O7 P2 Si1 (No. 205) by vdW-DF2 → volume per atom 11.7 Å³ per atom [observed: O7 P2 Si1 (P21/c): volume = 11.01 Å³/atom (diffraction)]
Sr2AlNbO6 (Fm-3m) by B3LYP → volume per atom 12.0 Å³ per atom
I1 Sb1 Se1 (No. 62) by DFT-LDA → volume per atom 29.4 Å³ per atom [observed: volume = 31.15 Å³/atom (diffraction)]
Te3 Tl2 (No. 9) by PBE0 → volume per atom 37.2 Å³ per atom [observed: volume = 32.91 Å³/atom (diffraction)]
lacunar spinel GaNb4S8 by DFT-LDA → volume per atom 18.3 Å³ per atom [observed: volume = 19.14 Å³/atom (293 K, diffraction)]
cubic ScF3 by PBE+D3 → volume per atom 16.6 Å³ per atom [observed: volume = 16.15 Å³/atom (300 K, diffraction)]
Cd2 Sb2 Sr1 (No. 164) by revPBE+D3 → volume per atom 29.3 Å³ per atom [observed: volume = 30.04 Å³/atom (diffraction)]
ferroselite (FeSe2) by BLYP → volume per atom 17.9 Å³ per atom [observed: volume = 16.48 Å³/atom (50 K, diffraction)]
cubic Cs2KMnF6 by optB86b-vdW → volume per atom 18.4 Å³ per atom
cotunnite-type BaBr2 by r2SCAN0 → volume per atom 34.4 Å³ per atom [observed: volume = 33.90 Å³/atom (diffraction)]
C (Fd-3m) by OFR2 → volume per atom 5.7 Å³ per atom [observed: volume = 5.67 Å³/atom (303 K, diffraction)]
C15 GdPt2 by r2SCAN+D3 → volume per atom 18.6 Å³ per atom [observed: volume = 18.54 Å³/atom (diffraction)]